Compound, Space group, System, lab value, Method, V/N [Å³/atom]
2H-Au, -, -, volume 17.77 Å³/atom (diffraction), r²SCAN, 17.6
LaSbO4, "I4_1/a, #88", -, -, HSE, 14.3
LaNi2Ga5, "Immm, #71", -, -, SevenNet-l3i5 (machine-learned potential), 17.1
ordered Al0.5In0.5Sc, "Pmmm, #47", -, -, HSE, 20.9
Na4H4TeSSe2, Cm, -, -, HSE, 20.6
InGa3Al2N6, "P-4m2, #115", -, -, GGA-PBEsol, 11.7
GaSiIO6, "P312, #149", -, -, GGA-PBEsol, 10.0
NiBi2, C2/m, at 1 GPa, -, HSEsol, 22.3